When GaO4Ta (P2/c) is measured, the band gap is 4.61 eV (powder, diffuse reflectance).
Q: What does HSE06 give for GaO4Ta (Pnc2)?
A: The calculated least direct gap is 5.27 eV, the calculated band gap with spin-orbit coupling is 5.08 eV and the calculated least direct gap with spin-orbit coupling is 5.25 eV.

Q: What does r2SCAN+rVV10 give for MnThTe3 (Cmcm)?
A: The net magnetic moment is 0.00 μB/atom.

Task: estimate the r2SCAN+U result for NiO13Te6 (R-3).
Answer: shear modulus 35.0 GPa, Young's modulus 85.3 GPa, Poisson ratio 0.22, density 6.01 g/cm³, hydrostatic bulk modulus 50.5 GPa and universal anisotropy index 0.65

Task: estimate the r2SCAN result for Mo4Nb2Ti5 (P-1).
Answer: field gradient Vzz (Nb) -2.14 ×10²¹ V/m², field gradient's asymmetry (Nb) 0.62, quadrupole coupling size (Nb) 16.5 MHz and highest NQR line (Nb) 2.67 MHz